First-principles data

With r2SCAN-L, we obtain for ordered Ba₀.₇₅Sr₀.₂₅Mg (P4/mmm, No. 123) (uniaxial strain ε = -1.5% along [001]) a density of states within about 0.2 eV of the Fermi level of 0.889 states/eV per atom.

Calculations on BeCd₆S₇ (R3m, No. 160) with DFT-r2SCAN yield a formation energy of -0.79 eV/atom.

With DFT-r2SCAN, we obtain for CF-type CaAl₂O₄ (at 16 GPa) a volume of 8.8 Å³/atom. As measured, CaAl2O4 (P21/c) at ambient pressure has a volume of 12.76 Å³/atom (diffraction).

With DFT-HSE06, we obtain for ordered In₀.₇₅Al₀.₂₅P (R-3m, No. 166) (uniaxial strain ε = -1.5% along [0001]) a density of states within about 0.2 eV of the Fermi level of 0.352 states/eV per atom.